compound  symmetry  case  functional  result  experiment
BaWN3  No. 1  -  r2SCAN meta-GGA  cell length a 3.722 Å; b lattice parameter 6.609 Å; cell parameter along the c axis 6.881 Å  -
A15 Mo3Al  -  silver substitutional on molybdenum, 1 in every 24 substituted  r2SCAN meta-GGA  cell length a 4.957 Å; average of the 14 shortest interatomic distances from the doping site 2.911 Å; volume change per atom 0.664 %  -
tellurium (Te)  No. 19  antimony at a substitutional site (site 2 of 4), 1 in every 32 substituted  r2SCAN meta-GGA  cell length a 7.558 Å; b lattice parameter 8.554 Å; cell parameter along the c axis 9.601 Å; average of the 3 shortest interatomic distances from the doping site 2.966 Å; volume change per atom -1.349 %  -
M-type gadolinium tantalate  No. 15  tin substitutional on tantalum, 1 in every 4 substituted  GGA-PBEsol  cell length a 7.052 Å; b lattice parameter 10.99 Å; cell parameter along the c axis 5.102 Å; average of the 4 shortest interatomic distances from the doping site 2.006 Å; volume change per atom 0.684 %  -
Mg3Zr2  No. 166  hafnium substitutional on zirconium, 1 in every 14 substituted  r2SCAN meta-GGA  cell length a 3.225 Å; cell parameter along the c axis 38.77 Å; average of the 12 shortest interatomic distances from the doping site 3.175 Å; volume change per atom -0.181 %  -
La2Au3GaAl4  No. 21  lutetium substitutional on lanthanum, 1 in every 6 substituted  r2SCAN meta-GGA  cell length a 6.183 Å; b lattice parameter 6.216 Å; cell parameter along the c axis 10.59 Å; average of the 16 shortest interatomic distances from the doping site 3.362 Å; volume change per atom -1.467 %  -
silver aluminate (AgAlO2)  No. 194  lead substitutional on silver, 1 in every 8 substituted  r2SCAN meta-GGA  cell length a 2.885 Å; cell parameter along the c axis 12.45 Å; average of the 2 shortest interatomic distances from the doping site 2.301 Å; volume change per atom 1.909 %  -
HfO2  P42/nmc  Fe substituting for Hf, 1 in 16  HSE06 hybrid DFT  cell length a 3.578 Å; cell parameter along the c axis 5.236 Å; average of the 4 shortest interatomic distances from the doping site 1.796 Å; volume change per atom 1.073 %  -
Sc6Al2N  Fm-3m  -  r2SCAN meta-GGA  cell length a 8.867 Å  -
TaIr2Cu  No. 139  -  r2SCAN meta-GGA  cell length a 4.011 Å; cell parameter along the c axis 7.186 Å  -
Sc2SnAs  No. 166  -  r2SCAN meta-GGA  cell length a 3.782 Å; cell parameter along the c axis 22.02 Å  -
Zr2N2ClI  No. 25  -  HSE06+D3  cell length a 3.623 Å; b lattice parameter 4.097 Å; cell parameter along the c axis 9.060 Å; density 4.604 g/cc; average nearest-neighbor distance ⟨d_NN⟩ 2.352 Å; mean Cl–neighbor distance (2 nearest neighbors) 2.635 Å  -
Fe3PtNi4  No. 139  cobalt substitutional on platinum, 1 in every 4 substituted  GGA-PBEsol  cell length a 5.020 Å; cell parameter along the c axis 7.149 Å; average of the 12 shortest interatomic distances from the doping site 2.469 Å; volume change per atom -1.628 %  -
HgZn3Te4  No. 25  -  r2SCAN meta-GGA  cell length a 4.391 Å; b lattice parameter 8.801 Å; cell parameter along the c axis 6.236 Å  -
Nb2WS4Se2  -  phosphorus substitutional on selenium in a sheet, 1 in every 8 substituted  r2SCAN meta-GGA  cell length a 5.781 Å; b lattice parameter 10.03 Å; thickness between the outermost atoms 3.400 Å; average of the 3 shortest interatomic distances from the doping site 2.447 Å; relative variation of the area per atom -0.176 %  -
Ca2PdAl3  No. 194  strontium substitutional on calcium, 1 in every 12 substituted  r2SCAN meta-GGA  cell length a 5.616 Å; cell parameter along the c axis 8.915 Å; average of the 16 shortest interatomic distances from the doping site 3.331 Å; volume change per atom 0.966 %  -
Si5C  No. 8  antimony substitutional on silicon (site 5 of 10), 10% Sb doping  r2SCAN meta-GGA  cell length a 12.01 Å; b lattice parameter 3.773 Å; cell parameter along the c axis 10.28 Å; average of the 3 shortest interatomic distances from the doping site 2.258 Å; volume change per atom 7.380 %  -
CaAuGa6  No. 123  copper substitutional on gold, 1 in every 4 substituted  r2SCAN meta-GGA  cell length a 4.393 Å; cell parameter along the c axis 7.963 Å; average of the 8 shortest interatomic distances from the doping site 2.507 Å; volume change per atom -1.381 %  -
Ag4Sn2Se5  C2/m  Bi substituting for Sn, 1 in 6  r2SCAN meta-GGA  cell length a 7.310 Å; b lattice parameter 4.222 Å; cell parameter along the c axis 18.39 Å; average of the 6 shortest interatomic distances from the doping site 2.971 Å; volume change per atom 1.111 %  -
In4Ga4As5Sb3  No. 38  lead substitutional on indium (next to 3 As and 1 Sb), 12.5% Pb doping  r2SCAN meta-GGA  cell length a 4.311 Å; b lattice parameter 8.599 Å; cell parameter along the c axis 24.40 Å; average of the 4 shortest interatomic distances from the doping site 2.805 Å; volume change per atom 1.395 %  -
Hf4GeC2P  P-6m2  -  r2SCAN meta-GGA  cell length a 3.363 Å; cell parameter along the c axis 12.67 Å; density 11.26 g/cc; average nearest-neighbor distance ⟨d_NN⟩ 2.411 Å; shortest interatomic distance 2.294 Å  -
L12 NbRu3  No. 221  germanium substitutional on niobium, 25% Ge doping  r2SCAN meta-GGA  cell length a 3.857 Å; average of the 12 shortest interatomic distances from the doping site 2.691 Å; volume change per atom -1.148 %  -
IGZO (InGaZnO4)  No. 160  iridium substitutional on indium, 1 in every 7 substituted  r2SCAN meta-GGA  cell length a 3.302 Å; cell parameter along the c axis 25.68 Å; average of the 6 shortest interatomic distances from the doping site 2.084 Å; volume change per atom -0.821 %  -
orthorhombic strontium digermanide  -  -  r2SCAN meta-GGA  cell length a 8.775 Å; b lattice parameter 6.592 Å; cell parameter along the c axis 11.24 Å  a = 8.74, c = 11.24 Å (on the paper's own axes)